DFT results

Compound & Symmetry & System & observed & Functional & Remark & Result \\
\hline
Fe2Co3Au3 & P-4m2 & on the lattice of Fe2Co3Cu3 & - & GGA-PBE & - & largest spin moment on one atom 2.673 μB \\
ordered Hf0.125Ti0.875Si & Pm, No. 6 & - & - & r²SCAN & - & volume 15.0 Å³/atom \\
TaNbCN & P3m1, No. 156 & -0.5% uniaxial strain along [1-100] & - & GGA-PBE & - & mean transverse strain 0.112 % \\
Co3Fe2 & C2/m, No. 12 & - & - & LDA (VWN) & - & net moment 1.82 μB/atom \\
LiZnPS4 & I-4, No. 82 & - & - & PET-MAD-S 1.6 (machine-learned potential) & - & lowest optical phonon at the zone centre (negative if imaginary) 91.18 cm⁻¹ \\
ordered W0.5Mo0.5O3 & Fm-3m, No. 225 & - & - & GGA-PBE & - & energy of formation -1.97 eV/atom \\
MgCuZn2O4 & Cm, No. 8 & - & - & MACE-MPA-0 (machine-learned potential) & without LO-TO splitting & top optical phonon 514 cm-1 \\
cubic SrTiO3 & Pm-3m & -0.8% biaxial strain in the (001) plane & unstrained SrTiO3 (Pm-3m): volume = 11.91 Å³/atom (diffraction) & DFT-LDA & - & volume 11.4 Å³/atom \\
WVO4 & P21/c, No. 14 & +0.8% biaxial strain in the (010) plane & - & GGA-PBE & - & calculated band gap 0.00 eV \\
2H-GaS & - & -1.5% biaxial strain in the (0001) plane & - & PBE+D3(BJ) & - & strain normal to the (0001) plane 0.696 % \\
Pb3Sn & R3m, No. 160 & - & - & SevenNet-l3i5 (machine-learned potential) & - & lowest optical phonon at the zone centre (negative if imaginary) 16.38 cm⁻¹ \\
Hf2ZrTiO8 & Cmm2, No. 35 & -1% uniaxial strain along [100] & - & PET-MAD-S 1.6 (machine-learned potential) & - & volume 12.0 Å³/atom \\
α-SnO & P4/nmm & -1.6% biaxial strain in the (001) plane & - & PBE+D3(BJ) & - & density of states within about 0.2 eV of the Fermi level 0.059 states/eV per atom; energy relative to the unstrained cell 5.234 meV/atom; mean in-plane stress, positive in tension -2.807 GPa \\
TiN & Fm-3m, No. 225 & on the lattice of InN & - & GGA-PBE & - & elastic constant C44 109.7 GPa \\
t-HfO2 & - & +4.5% shear strain between [001] and [100] & - & GGA-PBEsol & - & energy relative to the unstrained cell 1.974 meV/atom; shear stress 1.233 GPa \\
NiCuAl5 & R3m, No. 160 & - & - & GGA-PBEsol & - & lattice constant a 2.774 Å; lattice constant c 44.77 Å; density 4.294 g/cm³; mean distance to the nearest neighbour 2.582 Å \\
In2ScGaO6 & P-6m2, No. 187 & on the lattice of In2ScAlO6 & - & MACE-MPA-0 (machine-learned potential) & - & elastic constant C44 76.32 GPa; Poisson's ratio (Hill average) 0.332; longitudinal speed of sound in a polycrystal 6.598 km/s; transverse speed of sound in a polycrystal 3.310 km/s; elastic Debye temperature 479.2 K \\
Li2H6SeSO10 & P1, No. 1 & - & - & MACE-MPA-0 (machine-learned potential) & without LO-TO splitting & top optical phonon 3620 cm-1 \\
zinc-blende GaAs & F-43m, No. 216 & +1% uniaxial strain along [111] & - & GGA-PBE & - & energy relative to the unstrained cell 0.853 meV/atom; uniaxial stress, positive in tension 1.165 GPa \\
ordered HgSe0.5Te0.5 & P-4m2, No. 115 & - & - & GGA-PBE & without LO-TO splitting & top optical phonon 136 cm-1 \\
corundum-type Ga2O3 & - & - & Ga2O3 (corundum, R-3c): highest zone-centre phonon = 686.7 cm⁻¹ (film, Raman scattering) & GGA-PBEsol & without LO-TO splitting & top optical phonon 670 cm-1 \\
SnPbSi4Ge6 & Pm, No. 6 & -1.5% biaxial strain in the (010) plane & - & optB88-vdW & - & density of states within about 0.4 eV of the Fermi level 0.056 states/eV per atom; energy relative to the unstrained cell 4.708 meV/atom; mean in-plane stress, positive in tension -1.983 GPa \\
rhombohedral Al4C3 & - & +4.5% biaxial strain in the (0001) plane & unstrained Al4C3 (R-3m): volume = 11.42 Å³/atom (diffraction) & PET-MAD-S 1.6+D3(BJ) (machine-learned potential) & - & volume 12.3 Å³/atom \\
Ni3Cu3In2 & R-3m & - & - & MACE-MPA-0 (machine-learned potential) & - & lowest optical phonon at the zone centre (negative if imaginary) 52.74 cm⁻¹ \\
ordered Sn0.625Ge0.375 & P-43m, No. 215 & +2.4% biaxial strain in the (001) plane & - & MACE-MPA-0 (machine-learned potential) & - & energy relative to the unstrained cell 4.372 meV/atom; mean in-plane stress, positive in tension 0.946 GPa \\
AuFeTe2 & P-3m1, No. 164 & - & - & GGA-PBE & - & energy of formation 0.07 eV/atom \\
Zr2TiSiO8 & I-4m2 & -2% biaxial strain in the (001) plane & - & MACE-MPA-0 (machine-learned potential) & - & volume 11.8 Å³/atom \\
ZrTi3Si2Ge2 & Pmm2 & at 16 GPa & - & GGA-PBE & - & longest distance from Zr to its first shell of neighbours 2.863 Å; change in volume -11.51 % \\
W2MoO9 & P-3m1, No. 164 & +3% uniaxial strain along [0001] & - & HSE06@PBE & - & calculated smallest direct gap 2.117 eV \\
AuCuSn2 & P-3m1, No. 164 & - & - & GGA-PBEsol & - & volume 20.3 Å³/atom \\
TaWS2Se2 & P3m1, No. 156 & -1.2% biaxial strain in the (0001) plane & - & r²SCAN+D3(BJ) & - & volume 19.6 Å³/atom \\
RuMo2 & I4/mmm, No. 139 & - & - & vdW-DF-cx & - & density of states within about 0.2 eV of the Fermi level 0.776 states/eV per atom; mean Fermi velocity 6.096 10⁵ m/s \\